Simulation summary

The (110) surface plane of vacancy-ordered double perovskite cesium hexabromoplatinate(IV) (thickness t = 11.3 Å) was studied in DFT-r2SCAN, where its calculated band gap Eg equals 1.6 eV. As measured, bulk Cs2PtBr6 (Fm-3m) has an optical gap of 1.88 eV (powder).
A sheet of ZrNBr in Pmmn (2 layers) was studied in HSE06@PBE, where its calculated band gap Eg equals 3.1 eV.
RbZnCl3 in P63/mmc was studied in DFT-HSE06, where its calculated band gap Eg equals 5.6 eV.
Within revPBE, tetragonal Cd3SSe2(100) surface in I-4m2 (thickness t = 4.3 Å) is found to have a calculated band gap Eg of 2.2 eV.
Within DFT (LDA), Cd4ZnTe5 in P1 is found to have a calculated band gap Eg of 0.6 eV. Experimentally, Cd0.8Zn0.2Te (alloy, F-43m) has an optical gap of 1.57 eV (300 K, transmission cut-on energy, optical transmission).
Within DFT-r2SCAN, orthorhombic MoNbP3Ta in Amm2 is found to have a calculated band gap Eg of 0.0 eV.
cubic barium titanium oxide was studied in DFT-PBE, where its calculated band gap Eg equals 1.9 eV. Experimentally, it has a band gap of 3.41 eV (thermal gap from high-temperature equilibrium conductivity (above 600 C), conductivity minimum vs PO2).
Within DFT-PBEsol, orthorhombic Cd3SSeTe(100) surface in Imm2 (thickness t = 4.4 Å) is found to have a calculated band gap Eg of 1.6 eV.
rhombohedral MgO2Zn(11-20) surface in R3m (thickness t = 4.8 Å) was studied in AM05, where its calculated band gap Eg equals 2.3 eV. When MgO2Zn (alloy, P63mc) is measured, the band gap is 4.5 eV (film).
Within r²SCAN+D3(BJ), a freestanding sheet of monoclinic bismuth tribromide in C2/m (1L) is found to have a calculated band gap Eg of 3.4 eV.
The (0001) surface of WSn2 in P6222 (10.0 Å film) was studied in HSEsol, where its calculated band gap Eg equals 0.0 eV.
Within DFT-HSE06, a freestanding sheet of rhombohedral GeSb2Se2Te2 in R3m (thickness of 2 layers) is found to have a calculated band gap Eg of 0.3 eV.
Within optB88-vdW, the (11-20) surface of Ga2NP in P3m1 (3.6 Å film) is found to have a calculated band gap Eg of 2.3 eV.
Within HSE06@PBE, rutile magnesium difluoride(100) surface (thickness t = 11.7 Å) is found to have a calculated band gap Eg of 8.6 eV. As measured, bulk MgF2 (P42/mnm) has an optical gap of 11.8 eV (single crystal).
Within DFT-PBEsol, the (11-20) surface of TlSbPBr in R3m (4.0 Å film) is found to have a calculated band gap Eg of 1.1 eV.
Within DFT (LDA), tetragonal bismuth oxyselenide(101) surface in I4/mmm (thickness t = 3.7 Å) is found to have a calculated band gap Eg of 1.5 eV.